DFT results

Al₃PAs₂ (space group P3m1) was studied in PET-OMAD-S (machine-learned potential), where its atomic volume equals 22 A^3/atom.

Within SevenNet-0 (machine-learned potential), In3Al2Sb5 (space group Imm2) is found to have an atomic volume of 34 A^3/atom.

Within r2SCAN, Ge₂BiSc₃Te₈ (space group Pm) is found to have an atomic volume of 34 A^3/atom.

Within PET-OMat-S (machine-learned potential), KCo₂Hg₉ (space group P6/mmm) (-1% uniaxial strain along [1-100]) is found to have an atomic volume of 25 A^3/atom.

RbNbF₃ (space group Pm-3m) was studied in PBE (remark: doubtful: a missing or small moment may come from starting with too little spin, or none), where its atomic volume equals 17 A^3/atom.

Within r2SCAN, ordered CoGe₀.₅Si₀.₅ (space group P2₁) is found to have an atomic volume of 11 A^3/atom.

WSSe (space group P-3m1) (+2% uniaxial strain along [11-20]) was studied in PBE+D3(BJ), where its atomic volume equals 19 A^3/atom.

Within PET-MAD-S 1.6 (machine-learned potential), ordered AlP₀.₅As₀.₅ (space group P3m1) (-3% uniaxial strain along [0001]) is found to have an atomic volume of 21 A^3/atom.

ordered Hf₀.₂₅Zr₀.₇₅S₂ (space group C2/m) was studied in PBEsol, where its atomic volume equals 18 A^3/atom.

Within TPSS, SnSi₅ (space group P3m1) (+1.2% biaxial strain in the (0001) plane) is found to have an atomic volume of 23 A^3/atom.

CdHgZn2S4 (space group Cm) (-2% biaxial strain in the (100) plane) was studied in Stillinger-Weber (force field), where its atomic volume equals 22 A^3/atom.

ordered Mg₀.₂Zn₀.₈S (space group R3m) (+1% biaxial strain in the (0001) plane) was studied in PBE, where its atomic volume equals 21 A^3/atom.

Within WC, Pb₂SnTiO₆ (space group Amm2) (-1% biaxial strain in the (001) plane) is found to have an atomic volume of 13 A^3/atom.

Experiment gives Rb2WCl6 (Fm-3m) a volume of 27.42 Å³/atom (293 K, diffraction). Within rSCAN, Rb₂WCl₆ (space group Fm-3m) is found to have an atomic volume of 27 A^3/atom.

Sr₃Zr₂O₇ (space group I4/mmm) was studied in rigid-ion Morse (force field), where its atomic volume equals 15 A^3/atom.

Al₂GaP₃ (space group Imm2) was studied in GFN1-xTB (tight binding), where its atomic volume equals 22 A^3/atom.

Within PBEsol, Hg2MgSTe2 (space group Imm2) is found to have an atomic volume of 30 A^3/atom.

Within PBEsol, SrAl₂HfO₆ (space group I-42m) is found to have an atomic volume of 10 A^3/atom.

PbZr3O4F6 (space group Fm-3m) (at 4 GPa) was studied in PBEsol, where its atomic volume equals 11 A^3/atom.

ScIn2YN4 (space group P3m1) was studied in PET-MAD-S 1.6 (machine-learned potential), where its atomic volume equals 16 A^3/atom.

Ti₃AlC (space group Pm-3m) (at 4 GPa) was studied in PBEsol, where its atomic volume equals 14 A^3/atom.

As measured, unstrained BaZnOS (Cmcm) has a volume of 19.47 Å³/atom (240 K, diffraction). barium zinc oxysulfide (space group Cmcm) (+1.2% biaxial strain in the (100) plane) was studied in CHGNet 0.3.0 (machine-learned potential), where its atomic volume equals 21 A^3/atom.

Within MACE-MPA-0 (machine-learned potential), orthorhombic Ti₃Sn (-1% biaxial strain in the (010) plane) is found to have an atomic volume of 18 A^3/atom.

Within PBEsol, Zn4Si3GeN8 (space group P1) is found to have an atomic volume of 11 A^3/atom.

In experiments on ScGa3 (Pm-3m), the volume is 17.17 Å³/atom (diffraction). L12 ScGa₃ was studied in CHGNet 0.3.0 (machine-learned potential), where its atomic volume equals 18 A^3/atom.

Within PBEsol, Nb₂CuAl (space group Pmmm) is found to have an atomic volume of 15 A^3/atom.

Ca₂ZnO₃ (space group Immm) (+1.2% biaxial strain in the (001) plane) was studied in PBE, where its atomic volume equals 13 A^3/atom.

Within PBE, PdNiSi₂ (space group P2₁) (-1% biaxial strain in the (010) plane) is found to have an atomic volume of 13 A^3/atom.

Experimentally, PtGa2 (Fm-3m) has a volume of 17.21 Å³/atom (diffraction). Within PBE, fluorite-type PtGa2 (space group Fm-3m) is found to have an atomic volume of 18 A^3/atom.

Measurements on NiCl2 (R-3m) find a volume of 20.31 Å³/atom (diffraction). CdCl2-type nickelous chloride was studied in rev-vdW-DF2, where its atomic volume equals 19 A^3/atom.

Within PBE, HfSnS4 (space group Imma) (-0.75% biaxial strain in the (010) plane) is found to have an atomic volume of 24 A^3/atom.

Measurements on ScNi2 (Fd-3m) find a volume of 13.84 Å³/atom (diffraction). Within LDA, cubic Laves phase ScNi₂ is found to have an atomic volume of 13 A^3/atom.